DFT results

## W₃Fe intermetallic (#166)
HISS results
calculated bandgap energy: 0.00 eV

## BaTa2O6 (P-31m), -0.8% biaxial strain in the (0001) plane
DD-r2SCANH results
calculated bandgap energy: 6.98 eV
expt.: unstrained BaTa2O6 (orthorhombic): band gap = 4.1 eV

## HgPb3Se3Te (R3m), at 4 GPa
DFT (r2SCAN) results
calculated bandgap energy: 0.34 eV

## Cs₄K₂Rb₂SeS₃ (#42)
hybrid DFT (HSE06) results
calculated bandgap energy: 2.75 eV

## ordered LiMg₀.₅Zn₀.₅ (#225)
hybrid DFT (HSE06) results
calculated bandgap energy: 0.00 eV

## Mg2CdHgS2Se2 (Pmm2)
DFT (r2SCAN) results
calculated bandgap energy: 1.56 eV

## Sc₄Bi₂AsTe (#65)
SG4 results
calculated bandgap energy: 0.00 eV

## YTiCu intermetallic (#129), at the lattice parameters of YScCu
hybrid DFT (HSE06) results
calculated bandgap energy: 0.00 eV

## gallium aluminum nitride (GaAl₂N₃) (#186), under 8 GPa pressure
M06-SX results
calculated bandgap energy: 5.32 eV
expt.: GaAl2N3 (alloy, P63mc): band gap = 4.87 eV (film, optical transmittance and reflectance)

## LaPdGaSn (R3m)
DFT (LDA) results
calculated bandgap energy: 0.00 eV

## Zr₂TiGa intermetallic (#123)
HSE12s results
calculated bandgap energy: 0.00 eV

## titanium indium oxide (Ti₆In₂O) (#123)
hybrid DFT (HSE06) results
calculated bandgap energy: 0.00 eV

## GaB₄As₄Sb (#82)
DSH results
calculated bandgap energy: 1.55 eV

## HgGa₄As₄Se (#160)
SCAN+rVV10 results
calculated bandgap energy: 0.31 eV

## Ca₂Zn₃La intermetallic (#123)
hybrid DFT (HSE06) results
calculated bandgap energy: 0.00 eV

## wurtzite BeS (P63mc)
TASK results
calculated bandgap energy: 4.86 eV
expt.: BeS (F-43m): band gap = 5.5 eV

## AuAg intermetallic (#187)
HSE12s results
calculated bandgap energy: 0.00 eV

## rhombohedral Al₄C₃ (#166)
HLE17 results
calculated bandgap energy: 1.99 eV
expt.: band gap = 2.3 eV (single crystal, optical absorption)

## yttrium gallium nitride (YGa₃N₄) (#25), at the lattice parameters of InGa₃N₄
DFT-PBEsol results
calculated bandgap energy: 1.51 eV

## GaVO4 (Fd-3m)
DFT (r2SCAN) results
calculated bandgap energy: 3.44 eV

## ScAgCuCd intermetallic (#216), at the lattice parameters of ScAgCuIn
DFT (LDA) results
calculated bandgap energy: 0.00 eV

## yttrium nickel indium silicide (YNiInSi₂) (#119)
optB86b-vdW results
calculated bandgap energy: 0.00 eV

## Zr3Pd5AuAl3 (Imm2)
DFT (r2SCAN) results
calculated bandgap energy: 0.00 eV

## PtAu intermetallic (#59)
DFT (LDA) results
calculated bandgap energy: 0.00 eV
expt.: Au0.5Pt0.5 (alloy): band gap = 0 eV (metallic, no gap)

## lead molybdenum oxide (Pb₃MoO₆) (#148), at the lattice parameters of Ca₃MoO₆
DFT (LDA) results
calculated bandgap energy: 1.12 eV

## wurtzite CdTe, [0001] axis strained uniaxially by +0.5%
optB88-vdW results
calculated bandgap energy: 0.46 eV
expt.: CdTe (P63mc): band gap = 1.47 eV (film, UV-Vis absorption)

## NiAs-type TiAs, under 8 GPa pressure
r2SCAN+rVV10 results
calculated bandgap energy: 0.00 eV

## Mo₄Cu₃Pt intermetallic (#42), at the lattice parameters of Mo₄Ir₃Pt
rev-vdW-DF2 results
calculated bandgap energy: 0.00 eV

## CaH₄O₂Br₂ (#12)
DFT-PBEsol results
calculated bandgap energy: 4.80 eV

## AuPt₂Zn intermetallic (#119), (001) plane strained biaxially by -3%, remaining dimensions unchanged
DFT-PBEsol results
calculated bandgap energy: 0.00 eV

## titanium oxide (TiO₃) (#182), at the lattice parameters of IrO₃
DFT-PBEsol results
calculated bandgap energy: 0.00 eV

## ordered V₃W₀.₅Mo₀.₅ (#123)
DFT (LDA) results
calculated bandgap energy: 0.00 eV